DFT results

According to MACE-MPA-0 (machine-learned potential), PtPd3Ge2Si2 (Amm2) has a bulk modulus K of 135 GPa.
According to DFT (LDA), Cd3S2Se (Cm, #8) ((100) in-plane biaxial strain of -2.25%) has an electron effective mass of 0.08 m₀.
According to DFT (PBEsol), NaBiS2 (R-3m, #166) ((0001) in-plane biaxial strain of +1.5%) has a lattice parameter along the a axis of 4.073 Å, a unit-cell edge length c of 19.90 Å, a crystal density of 5.161 g/cm³, a nearest-neighbor distance averaged over all atoms of 2.855 Å, a minimum distance from Na to its nearest neighbors of 2.924 Å and a distance from Na to its farthest first-shell neighbor of 2.924 Å.
At the rSCAN level, In2Sn2O7 (C2/m) (at 6 GPa) shows a mean atomic volume of 13.9 Å3/atom.
At the revTPSS level, rutile VO2 (P4_2/mnm, #136) ((001) in-plane biaxial strain of -1.2%) shows a density of electronic states g(E) within roughly 0.2 eV on either side of the Fermi level of 0.480 states/eV per atom, a spin polarization near the Fermi level of 99.93 % and a largest local magnetic moment (spin contribution) of 1.065 μ_B.
At the DFT (PBE) level, Li2RhGa (F-43m, #216) shows a density of electronic states g(E) within roughly 0.2 eV on either side of the Fermi level of 0.326 states/eV per atom and a mean magnitude of the group velocity on the Fermi surface of 7.856 10⁵ m/s.
According to PET-MAD-S 1.6 (machine-learned potential), zinc-blende GaBi (F-43m) (-3% biaxial strain in the (110) plane, other dimensions held) has an E(ε) − E(0) of 19.73 meV per atom and a mean in-plane normal stress in the tension-positive convention of -3.531 GPa.
At the DFT (r2SCAN) level, ilmenite NaBiO3 (R-3, #148) shows an E_form of -1.28 eV/atom.
According to DFT (LDA), Ge2SiN4 (Pm, #6) (uniaxial strain ∥ [010]: -1%) has a distance from N to its farthest first-shell neighbor of 1.857 Å and an average Poisson strain of 0.211 %.
According to RPBE, ZrWO4F2 (Pmmm, #47) has a mean atomic volume of 16.4 Å3/atom.
At the DFT (PBEsol) level, KNaTe (Pnma) (on the lattice of KNaSe) (remark: without LO-TO splitting) shows a maximum zone-center phonon frequency (no LO-TO splitting) of 225 1/cm.
According to DFT (r2SCAN), LiAg3Ir2O6 (C2/m, #12) (uniaxial strain ∥ [010]: -2%) has a magnetization M of 0.17 μB per atom.
Experimentally, LaSe (Fm-3m) at ambient pressure has a volume of 27.82 Å³/atom (diffraction). According to PET-OMat-S (machine-learned potential), rock-salt LaSe (at 1.5 GPa) has a mean atomic volume of 27.8 Å3/atom.
At the DFT (PBEsol) level, Rb2TaNbO6 (P4/mmm, #123) shows a lowest Γ-point phonon frequency excluding acoustic modes (imaginary reported as negative) of -223.8 1/cm, an average electronic part of the relative permittivity of 6.297 and a long-wavelength refractive index n_∞ averaged over polarisation directions of 2.509.
At the DFT (r2SCAN) level, CaNi4PbSi2 (P-6m2, #187) shows a density of electronic states g(E) within roughly 0.2 eV on either side of the Fermi level of 0.632 states/eV per atom.
At the PET-OMat-S (machine-learned potential) level, BaSrZr2O6 (P4/mmm) (at 4.5 GPa) shows a mean atomic volume of 14.4 Å3/atom.
According to PET-OMAD-S (machine-learned potential), Ge11Si (Cm, #8) has a Voigt–Reuss–Hill shear modulus of 40.42 GPa, a VRH Young's modulus of 100.8 GPa, a ν_H of 0.246, an estimated Vickers hardness (empirical correlation) of 6.103 GPa, a speed of sound (longitudinal, polycrystalline) of 4.861 km s⁻¹ and a polycrystalline transverse sound velocity of 2.820 km s⁻¹.
According to DFT (r2SCAN), W3MoO12 (Cm) (at 7.5 GPa) has a mean atomic volume of 13.5 Å3/atom.
At the DFT (PBE) level, In2NAs (Pmn21) (+3.6% biaxial strain in the (001) plane) (remark: doubtful) shows an E(ε) − E(0) of 20.50 meV per atom.
According to GLLB-SC, Li2NbTaO6 (R3) (remark: doubtful) has an electron effective mass of 4.21 m₀.
Measurements on NaBr (Fm-3m) find a volume of 26.64 Å³/atom (diffraction). At the PET-OMat-S+D3(BJ) (machine-learned potential) level, rock-salt NaBr shows a mean atomic volume of 25.6 Å3/atom.
At the DFT (LDA) level, Mn3RhN (Pm-3m, #221) shows a lowest Γ-point phonon frequency excluding acoustic modes (imaginary reported as negative) of -120.7 1/cm.
At the DFT (PBEsol) level, a sheet of WSSe (keeping the TiSSe lattice) shows a computed lowest direct bandgap of 1.283 eV.
According to DFT (PBEsol), AgSn (R-3m, #166) (remark: doubtful) has a mean magnitude of the group velocity on the Fermi surface of 12.47 10⁵ m/s.
Experiment gives ZnTe (zincblende, F-43m) a density of 5.64 g/cm³. According to DFT (PBEsol), ZnTe (P6_422, #181) has a crystal density of 6.371 g/cm³, a nearest-neighbor distance averaged over all atoms of 2.664 Å, a lattice parameter along the a axis of 4.267 Å, a unit-cell edge length c of 9.570 Å and an average Zn-site bond length (4 nearest neighbors) of 2.664 Å.
At the PBE+D3(BJ) level, InGaS2 (P-6m2) shows an elastic stiffness coefficient c13 of 11.25 GPa, an elastic stiffness coefficient c33 of 38.30 GPa and an elastic stiffness coefficient c44 of 9.36 GPa.
According to DFT (PBEsol), Li3Cu4NbO8 (C2/m, #12) (uniaxial strain ∥ [001]: -2.4%) has a density of electronic states g(E) within roughly 0.4 eV on either side of the Fermi level of 0.248 states/eV per atom, a spin polarization near the Fermi level of -1.18 %, a largest local magnetic moment (spin contribution) of 0.532 μ_B, an E(ε) − E(0) of 2.960 meV per atom and a uniaxial stress (+ tensile, − compressive) of -4.036 GPa.
According to MACE-MPA-0 (machine-learned potential), BaCoPtAs2 (I-4m2, #119) (remark: not the ground state) has a mean atomic volume of 21.5 Å3/atom.
According to PBE0@PBE, a sheet of SnSSe has a computed band gap of 2.25 eV.
According to PET-OMAD-S+D3(BJ) (machine-learned potential), InGa2AlAs4 (P-4m2) has a mean atomic volume of 23.4 Å3/atom.
At the DFT (PBEsol) level, GeSi3O8 (Immm) (+6.75% shear strain between [010] and [100]) (remark: without LO-TO splitting) shows a maximum zone-center phonon frequency (no LO-TO splitting) of 911 1/cm.
According to DFT (LDA), PtVSi (P6_3/mmc, #194) ((0001) in-plane biaxial strain of +1.5%) has a magnetization M of 0.06 μB per atom.